First-principles data

Calculations on orthorhombic Ba-Cd compound BaCd2 in Imma with HISS yield a cell volume per atom of 32.6 Å³/atom. With DFT-PBEsol, we obtain for monoclinic Cu2HfSSe2 in C2/m a cell volume per atom of 19.5 Å³/atom. Calculations on WMo4Ge3 in I4/mcm with PET-MAD-S 1.6 (machine-learned potential) yield a cell volume per atom of 15.1 Å³/atom. With DFT-HSE06, we obtain for trigonal LaLuAl2O6 (lanthanum lutetium aluminum oxide) in P-3m1 a cell volume per atom of 12.4 Å³/atom. Calculations on monoclinic Ge3Sn2SiN8 in Pm with DFT-r2SCAN yield a cell volume per atom of 13.3 Å³/atom. With DFT-PBEsol, we obtain for Ni3CuAl2 in P3m1 (-1.2% biaxial strain in the (11-20) plane) a cell volume per atom of 11.6 Å³/atom. With MACE-MPA-0 (machine-learned potential), we obtain for rhombohedral Al8As3Sb5 in R3m (R3m atomic arrangement with 25% mixed pairs) a cell volume per atom of 27.3 Å³/atom. Calculations on monoclinic Ga3Al2N4Sb in Cm with DFT-r2SCAN yield a cell volume per atom of 13.4 Å³/atom. Calculations on Hf3Au3Zn3Al2Ga in P-1 with DFT-HSE06 yield a cell volume per atom of 17.2 Å³/atom. With MACE-MPA-0 (machine-learned potential), we obtain for Ta4MoRuC2N4 in Cm (+1.5% biaxial strain in the (001) plane) (remark: doubtful: it relaxed to a cell whose proportions differ from the given one's by over 8%) a cell volume per atom of 11.4 Å³/atom. Calculations on orthorhombic Sr2HfZrP4 (strontium hafnium zirconium phosphide) in Imma with DFT-r2SCAN yield a cell volume per atom of 22.7 Å³/atom. Calculations on trigonal Ga2Al2Se3S in P3m1 (pressurized to 4 GPa) with PET-OMAD-S+D3(BJ) (machine-learned potential) yield a cell volume per atom of 20.7 Å³/atom. With PET-MAD-S 1.6 (machine-learned potential), we obtain for monoclinic ZrTiN2 (zirconium titanium nitride) in C2 ((010)-plane biaxial strain: -1.5%) a cell volume per atom of 10.7 Å³/atom. Calculations on rhombohedral BaZnC2O6 in R-3m with DFT-r2SCAN yield a cell volume per atom of 12.2 Å³/atom. Calculations on triclinic C6H10ClNO2 in P-1 with r2SCAN+D3(BJ) yield a cell volume per atom of 9.1 Å³/atom. With DFT-HSE06, we obtain for tetragonal CdZn3Se4 (cadmium zinc selenide) in I-42m a cell volume per atom of 24.5 Å³/atom. With DFT-r2SCAN, we obtain for trigonal CrInO4 (chromium indium oxide) in P-3m1 a cell volume per atom of 16.1 Å³/atom. Calculations on cubic Be-Fe compound Be5Fe in F-43m (uniaxial [001] strain of -1.5%) with DFT (LDA) yield a cell volume per atom of 7.8 Å³/atom. With MACE-MPA-0 (machine-learned potential), we obtain for orthorhombic ZrNbVN3 (zirconium niobium vanadium nitride) in Imm2 ((001)-plane biaxial strain: -0.8%) a cell volume per atom of 10.7 Å³/atom. Calculations on Li2HgSiSe3Te in Cm with DFT-PBEsol yield a cell volume per atom of 25.0 Å³/atom. With DFT-PBEsol, we obtain for Sr2Ni4Mg3Zn3 in P6/mmm a cell volume per atom of 18.0 Å³/atom. Calculations on triclinic C6Al2Cl10N2S4 in P-1 (pressurized to 1.5 GPa) with rVV10 yield a cell volume per atom of 20.0 Å³/atom. As measured, C6Al2Cl10N2S4 (P-1) at ambient pressure has a volume of 22.63 Å³/atom (293 K, diffraction). Calculations on MgB2GeO6 in R-3 with DFT (LDA) yield a cell volume per atom of 8.5 Å³/atom. With DFT-PBEsol, we obtain for orthorhombic Cd-La-Pt compound Cd2LaPt in Cmcm a cell volume per atom of 22.5 Å³/atom. Calculations on orthorhombic In4SeS in Amm2 ((001)-plane biaxial strain: +0.5%) with MACE-MPA-0 (machine-learned potential) yield a cell volume per atom of 27.7 Å³/atom. Calculations on trigonal TaMoN2 (tantalum molybdenum nitride) in P-3m1 with DFT-PBEsol yield a cell volume per atom of 10.2 Å³/atom. Calculations on C4H6O4 in P21/c with vdW-DF2 yield a cell volume per atom of 9.5 Å³/atom. Experiment gives it a volume of 8.58 Å³/atom (120 K, diffraction). With DFT (LDA), we obtain for monoclinic AgSbS16F6 in C2/c a cell volume per atom of 19.4 Å³/atom. Experiment gives AgSbS16F6 (C2/c) a volume of 21.92 Å³/atom (diffraction). With HSE03, we obtain for orthorhombic Co6HfZrTiSi6 in Fmm2 a cell volume per atom of 12.9 Å³/atom. Calculations on monoclinic Y4In2O (yttrium indium oxide) in P21/m with DFT-r2SCAN yield a cell volume per atom of 26.4 Å³/atom. Calculations on monoclinic Ba-Ir-Al-Cd compound Ba2Ir2Al7Cd in P2/m with DFT-HSE06 yield a cell volume per atom of 22.1 Å³/atom. Calculations on monoclinic AuRuNiSi3 (gold ruthenium nickel silicide) in Pm with DFT-HSE06 yield a cell volume per atom of 13.5 Å³/atom.